First-principles data

Task: estimate the DFT-PBE result for Cd2Mg in Fd-3m.
Answer: density of states within about 0.2 eV of the Fermi level 0.318 states/eV per atom

Task: estimate the vdW-DF result for In2RhLi in Fm-3m.
Answer: density of states within about 0.2 eV of the Fermi level 0.460 states/eV per atom, mean Fermi velocity 7.742 10⁵ m/s, shear modulus (Hill average) 28.27 GPa, Young's modulus (Hill average) 75.00 GPa, elastic constant C11 88.11 GPa and elastic constant C12 64.00 GPa

Task: estimate the DFT-r2SCAN result for TaOTe in Cmmm (on the lattice of TaOSe).
Answer: density of states within about 0.2 eV of the Fermi level 0.445 states/eV per atom

Task: estimate the DFT (LDA) result for CdSiAs2 in P3m1.
Answer: density of states within about 0.2 eV of the Fermi level 0.379 states/eV per atom and mean Fermi velocity 3.989 10⁵ m/s

Q: What does revPBE give for WTiO4 in Cmmm (-0.75% biaxial strain in the (001) plane)?
A: The density of states within about 0.2 eV of the Fermi level is 0.656 states/eV per atom, the energy relative to the unstrained cell is 1.521 meV/atom and the mean in-plane stress, positive in tension is -2.796 GPa.

Q: What does DFT-PBEsol give for Co2KSe2 in I4/mmm (at 1.5 GPa)?
A: The density of states within about 0.2 eV of the Fermi level is 0.782 states/eV per atom, the spin polarisation near the Fermi level is 33.55 % and the largest spin moment on one atom is 0.889 μB.
As measured, Co2KSe2 (I4/mmm) has an ordered moment of 0.6 μB (for Co, give or take 0.1, at 3.5 K, by neutron diffraction, on a powder).

Q: What does DFT (LDA) give for Al2Mo3TiC2 in P3m1 (+2% strain applied along the [0001] axis) (remark: doubtful: the k-mesh, or the interpolation on it, may be too coarse)?
A: The density of states within about 0.2 eV of the Fermi level is 0.398 states/eV per atom.

Task: estimate the RPBE result for a 2D form of MoTaSe4 (with the lattice vectors of TaMoS4).
Answer: density of states within about 0.2 eV of the Fermi level 0.755 states/eV per atom

Task: estimate the DFT (LDA) result for CrTiO2Cl2 in Pmm2.
Answer: density of states within about 0.2 eV of the Fermi level 0.614 states/eV per atom, spin polarisation near the Fermi level 94.54 % and largest spin moment on one atom 3.056 μB

Task: estimate the r2SCAN+D3(BJ) result for MgSiAs2 in P3m1.
Answer: density of states within about 0.2 eV of the Fermi level 0.124 states/eV per atom

Task: estimate the DFT-PBE result for HfTaTiO6 in Imm2.
Answer: density of states within about 0.2 eV of the Fermi level 0.552 states/eV per atom, spin polarisation near the Fermi level 95.47 % and largest spin moment on one atom 0.675 μB

Q: What does LDA (VWN) give for NdSe in Fm-3m (on the lattice of NdTe) (remark: doubtful)?
A: The density of states within about 0.2 eV of the Fermi level is 8.506 states/eV per atom.

Q: What does DFT-PBEsol give for VSr2LuO6 in P4/mmm?
A: The density of states within about 0.2 eV of the Fermi level is 0.171 states/eV per atom.

Task: estimate the DFT-PBEsol result for HfSnS4 in P-4m2 (remark: doubtful).
Answer: density of states within about 0.2 eV of the Fermi level 0.104 states/eV per atom

Q: What does PBEsol+D3(BJ) give for PbSiAs2 in R3m?
A: The density of states within about 0.2 eV of the Fermi level is 0.453 states/eV per atom and the mean Fermi velocity is 6.640 10⁵ m/s.

Task: estimate the DFT-PBE result for monoclinic BiBaO3 in C2/m (remark: doubtful).
Answer: density of states within about 0.2 eV of the Fermi level 0.051 states/eV per atom